Computed values

When Fe3CoMn2 (C2/m) (-0.8% biaxial strain in the (001) plane) is calculated with DFT-HSE06 (remark: doubtful: the run may have ended in a false, metastable or unconverged electronic or spin state), the near-Fermi-level density of states (DOS, window half-width ≈ 0.2 eV) is 0.435 states/eV per atom, the degree of spin polarisation around EF is -23.23 % and the max. atomic spin moment ms is 2.850 Bohr magnetons.
We ran N12 on Al2CoRh2MnTi2 (P-4m2) and found that its near-Fermi-level density of states (DOS, window half-width ≈ 0.2 eV) is 0.300 states/eV per atom.
When the strontium ruthenium sulfide Sr2RuS4 (I4/mmm) (P = 4 GPa) is calculated with DFT-PBEsol, the near-Fermi-level density of states (DOS, window half-width ≈ 0.2 eV) is 0.630 states/eV per atom.
When TaNb4Ru5 intermetallic (P2/m) is calculated with vdW-DF-cx, the near-Fermi-level density of states (DOS, window half-width ≈ 0.2 eV) is 0.685 states/eV per atom.
When NiGeS3 (P-31m) is calculated with r2SCAN+rVV10 (remark: doubtful), the near-Fermi-level density of states (DOS, window half-width ≈ 0.2 eV) is 0.336 states/eV per atom.
When Sc4Ru intermetallic (I4/m) is calculated with DFT-PBEsol, the near-Fermi-level density of states (DOS, window half-width ≈ 0.2 eV) is 1.097 states/eV per atom.
We ran r2SCAN-L on PdCoGeSi3 (R3m) (fixed CoNiGeSi3 cell) and found that its near-Fermi-level density of states (DOS, window half-width ≈ 0.2 eV) is 0.157 states/eV per atom.
We ran DFT-r2SCAN on the molybdenum chromium ruthenium nitride Mo2CrRuN4 (P3m1) and found that its near-Fermi-level density of states (DOS, window half-width ≈ 0.2 eV) is 0.622 states/eV per atom.
We ran HISS on W2LaSiGeC (P4mm) (fixed LaCr2SiGeC cell) and found that its near-Fermi-level density of states (DOS, window half-width ≈ 0.2 eV) is 0.242 states/eV per atom.
We ran WC on beta1-AlCu3 (-0.75% (110) biaxial strain) and found that its near-Fermi-level density of states (DOS, window half-width ≈ 0.2 eV) is 0.265 states/eV per atom, its Fermi velocity averaged over the Fermi surface is 11.77 10⁵ m/s, its strain energy is 1.346 meV per atom and its average in-plane normal stress (+ tensile, − compressive) is -2.278 GPa.
We ran optB88-vdW on VMo4Sn intermetallic (Cmmm) (P = 6 GPa) and found that its near-Fermi-level density of states (DOS, window half-width ≈ 0.2 eV) is 0.988 states/eV per atom.
We ran optB88-vdW on PtTe2 (P21/c) and found that its near-Fermi-level density of states (DOS, window half-width ≈ 0.2 eV) is 0.473 states/eV per atom.
We ran r2SCAN+SOC on fcc NpH2 (+0.8% (001) biaxial strain) (remark: not the ground state) and found that its near-Fermi-level density of states (DOS, window half-width ≈ 0.2 eV) is 0.760 states/eV per atom, its max. atomic spin moment ms is 3.255 Bohr magnetons and its maximum on-site orbital magnetic moment (absolute value) is 1.456 Bohr magnetons.
In the lab, UPdAs2 (P4/nmm) shows an ordered moment of 1.69 μB (for U, 8.7 K, neutron diffraction). When the uranium palladium arsenide UPdAs2 (P4/nmm) is calculated with HSE12s, the near-Fermi-level density of states (DOS, window half-width ≈ 0.2 eV) is 0.388 states/eV per atom, the degree of spin polarisation around EF is 30.62 % and the max. atomic spin moment ms is 1.880 Bohr magnetons.
We ran vdW-DF3-opt1 on Cu2GeS3 (Imm2) and found that its near-Fermi-level density of states (DOS, window half-width ≈ 0.2 eV) is 0.097 states/eV per atom.
We ran AM05 on ThCr2Si2-type Ru2BaAs2 and found that its near-Fermi-level density of states (DOS, window half-width ≈ 0.2 eV) is 0.350 states/eV per atom.